When hexagonal intermetallic CaTlIn in P63mc is calculated with r²SCAN, from the optical spectrum, the plasma energy of the free electrons is 2.25 eV.

We ran PBEsol, from the optical spectrum on cubic intermetallic KCd2 in Fd-3m (wavelength: 800, thickness: 10) and found that its plasma energy of the free electrons is 4.55 eV.

When rhombohedral Pd2AsTe3Se3 in R3 (wavelength: 633, thickness: 10) is calculated with r²SCAN, from the optical spectrum, the plasma energy of the free electrons is 4.73 eV.

When Sn3TaS8 in P-3m1 (wavelength: 633, thickness: 200) is calculated with PBEsol, from the optical spectrum, the plasma energy of the free electrons is 2.07 eV.

When tetragonal ThNiAsN in P4/nmm is calculated with r²SCAN+rVV10, from the optical spectrum, the plasma energy of the free electrons is 3.82 eV.

We ran r²SCAN, from the optical spectrum on monoclinic TaNbS4 (tantalum niobium sulfide) in P2/m and found that its plasma energy of the free electrons is 4.45 eV.

When Ag6ClF2 in P-3m1 is calculated with r²SCAN+rVV10, from the optical spectrum, the plasma energy of the free electrons is 4.49 eV.

When tetragonal HfSiTe in P4/nmm is calculated with r²SCAN, from the optical spectrum, the plasma energy of the free electrons is 3.69 eV.

When tetragonal BaCu2P2 (barium copper phosphide) in I4/mmm is calculated with r²SCAN+rVV10, from the optical spectrum, the plasma energy of the free electrons is 4.58 eV.

We ran r²SCAN, from the optical spectrum on cubic LiAg2Ge (lithium silver germanide) in Fm-3m and found that its plasma energy of the free electrons is 6.73 eV.

We ran r²SCAN, from the optical spectrum on cubic MgPtP (magnesium platinum phosphide) in F-43m and found that its plasma energy of the free electrons is 5.89 eV.

When Nb2CS2 in R-3m is calculated with r²SCAN+rVV10, from the optical spectrum, the plasma energy of the free electrons is 3.97 eV.

We ran r²SCAN, from the optical spectrum on monoclinic intermetallic Ca3NiPd in C2/m and found that its plasma energy of the free electrons is 2.84 eV.

When hexagonal intermetallic ScIrSn in P-62m is calculated with r²SCAN, from the optical spectrum, the plasma energy of the free electrons is 3.30 eV.

We ran PBEsol, from the optical spectrum on orthorhombic intermetallic NaHg in Cmmm (wavelength: 800, thickness: 10) and found that its plasma energy of the free electrons is 6.46 eV.

When tetragonal YIrP (yttrium iridium phosphide) in I41md is calculated with r²SCAN, from the optical spectrum, the plasma energy of the free electrons is 3.83 eV.

We ran r²SCAN, from the optical spectrum on GaAl in P4/mmm and found that its plasma energy of the free electrons is 13.28 eV.

We ran r²SCAN, from the optical spectrum on 1T-TaS2 and found that its plasma energy of the free electrons is 4.82 eV. When TaS2 (P63/mmc) is measured, the plasma energy is 2.98 eV (single crystal, in the basal plane, in-plane reflectivity).

We ran r²SCAN, from the optical spectrum on Cs2Mg4In2P3 in I4/mmm (wavelength: 633, thickness: 10) and found that its plasma energy of the free electrons is 4.12 eV.

When orthorhombic intermetallic Li3Pt2Bi2 in Pmn21 is calculated with r²SCAN+rVV10, from the optical spectrum, the plasma energy of the free electrons is 4.85 eV.

We ran r²SCAN, from the optical spectrum on beta1-Cu3Al in Fm-3m and found that its plasma energy of the free electrons is 9.29 eV.

When tetragonal Ca2Pd4P3 (calcium palladium phosphide) in I-4m2 is calculated with r²SCAN, from the optical spectrum, the plasma energy of the free electrons is 3.34 eV.

When tetragonal intermetallic Sc2PtAu in P4/mmm is calculated with r²SCAN, from the optical spectrum, the plasma energy of the free electrons is 5.85 eV.

When PdHg4 in Im-3m is calculated with r²SCAN, from the optical spectrum, the plasma energy of the free electrons is 4.11 eV.

We ran r²SCAN, from the optical spectrum on Sc4Se4S in I4/m and found that its plasma energy of the free electrons is 3.66 eV.

When cubic NaTcO3 (sodium technetium oxide) in Pm-3m (wavelength: 633, thickness: 20) is calculated with PBEsol, from the optical spectrum, the plasma energy of the free electrons is 5.74 eV.

When tetragonal intermetallic LiSn2 in I41/amd is calculated with r²SCAN, from the optical spectrum, the plasma energy of the free electrons is 6.13 eV.

We ran r²SCAN, from the optical spectrum on cubic intermetallic LiScAu2 in Fm-3m and found that its plasma energy of the free electrons is 6.94 eV.

When cubic intermetallic Zr2CoCu in Fm-3m is calculated with r²SCAN, from the optical spectrum, the plasma energy of the free electrons is 4.64 eV.

When hexagonal intermetallic BaTlSn4 in P6/mmm is calculated with r²SCAN, from the optical spectrum, the plasma energy of the free electrons is 5.58 eV.

We ran r²SCAN, from the optical spectrum on cubic intermetallic PdSn4 in Im-3m and found that its plasma energy of the free electrons is 8.34 eV.

We ran r²SCAN+rVV10, from the optical spectrum on tetragonal intermetallic BaPt2In2 in I4/mmm and found that its plasma energy of the free electrons is 5.39 eV.